Simulation summary

- Sr2HfRuO6 (C2/m): MACE-MPA-0 (machine-learned potential) (remark: without LO-TO splitting) ω_max(Γ) 727 cm^-1
- luzonite-type In0.25Ga0.75As, -2.4% (001) biaxial strain: PBEsol volumetric mass density 5.543 g/cc, ⟨dNN⟩ 2.461 Å, shortest center-to-vertex distance in the As coordination polyhedron 2.445 Å, first-shell As bond distance (max.) 2.573 Å, ε⊥ (normal to the (001) plane) 2.266 %
- Ba2BiTaO6 (I4/m), -1.2% [001] uniaxial strain: r2SCAN average volume per atom 16 A^3/atom
- V2RuFe (P4/mmm), -0.8% (100) biaxial strain: PBEsol average volume per atom 12 A^3/atom
- BiSbSe2Te, free-standing 2D crystal, +2% uniaxial strain along the shortest lattice vector: PBEsol E_strain 2.062 meV per atom, σ2D (uniaxial, tensile positive) 1.102 N/m
- Sn3SiO8 (P2): PBEsol Debye temperature from elastic constants 574.1 K
- GaSbAs2 (P-4m2), with the lattice vectors of GaAlAs2: PBE electronic DOS in a window of about ±0.2 eV centered on the Fermi energy 0.554 states/eV per atom, Fermi velocity averaged over the Fermi surface 6.103 10⁵ m/s
- 2H-CuInO2: PBEsol average volume per atom 14 A^3/atom [experiment: CuInO2 (R-3m): volume 13.60 Å³/atom (diffraction)]
- Ba3Re2MnO9 (P6_3/mmc): PBE+U formation energy from the elements -2.6 eV/atom
- NaAsF6 (Fm-3m): PBEsol calculated VBM–CBM gap 5.2 eV
- ordered In0.5Ga0.5Sb (P3m1): r2SCAN+rVV10 (remark: without LO-TO splitting) ω_max(Γ) 211 cm^-1
- Rh2O3(II)-type In2O3, -1.2% [001] uniaxial strain: PBEsol E_strain 1.163 meV per atom, uniaxial normal stress (compression negative) -2.342 GPa
- MnGa2SiO6 (P-6m2): PBE (remark: doubtful: it includes the strain energy of another functional's geometry) formation energy from the elements -1.7 eV/atom
- ordered Al0.8Ga0.2N (R3m), +0.8% (0001) biaxial strain: PET-MAD-S 1.6 (machine-learned potential) E_strain 1.916 meV per atom, mean in-plane stress σ∥ (positive = tensile) 3.680 GPa
- Ag2MnI6O18 (P3): PBE+U magnetic moment 0.1 Bohr magnetons per atom
- rocksalt PbSe: PBEsol GH 30.52 GPa, Hill Young's modulus EH 77.08 GPa, C11 139.8 GPa, C12 11.42 GPa, C44 17.60 GPa, νH 0.263 [experiment: shear modulus 25.4 GPa, Young's modulus 64.3 GPa (polycrystal, PECS sintered, resonant ultrasound spectroscopy), C11 123.7 GPa (300 K), C12 19.3 GPa (300 K), C44 16.42 GPa (rock salt, 195.8 K), Poisson's ratio 0.29 (rock salt, ultrasonic sound velocity)]
- ordered Zr0.5Ti0.5O2 (P-4m2): GW (G0W0 from LDA) calculated minimum direct band gap 3.985 eV [experiment: Zr0.5Ti0.5O2 (alloy, Pbcn): band gap 3.65 eV (diffuse reflectance at room temperature)]
- VW3Ge2Si6 (Cm), -1% (100) biaxial strain: PBEsol electronic DOS in a window of about ±0.4 eV centered on the Fermi energy 0.259 states/eV per atom, E_strain 4.184 meV per atom, mean in-plane stress σ∥ (positive = tensile) -4.912 GPa
- Ti5SiC6 (P31m): r2SCAN electronic DOS in a window of about ±0.4 eV centered on the Fermi energy 0.079 states/eV per atom
- anatase HfO2 (I41/amd): PBE lattice parameter along the a axis 4.005 Å, c 10.58 Å, volumetric mass density 8.238 g/cc, ⟨dNN⟩ 2.066 Å, shortest center-to-vertex distance in the O coordination polyhedron 2.066 Å, first-shell O bond distance (max.) 2.137 Å [experiment: HfO2 (phase not stated): density 10.2 g/cm³]
- SnTiC2 (R-3m): PBE electronic DOS in a window of about ±0.2 eV centered on the Fermi energy 0.232 states/eV per atom, Fermi velocity averaged over the Fermi surface 5.133 10⁵ m/s
- 3C-SiC, uniaxial [001] strain of +2%, laterally clamped: Tersoff (force field) E_strain 5.390 meV per atom, uniaxial normal stress (compression negative) 8.477 GPa
- CoNi2Cu (P2/m), -2.4% (010) biaxial strain: PBEsol first-shell Ni bond distance (max.) 2.489 Å
- CoNi3 (Cmmm), +2% biaxial strain in the (001) plane: PBEsol average volume per atom 11 A^3/atom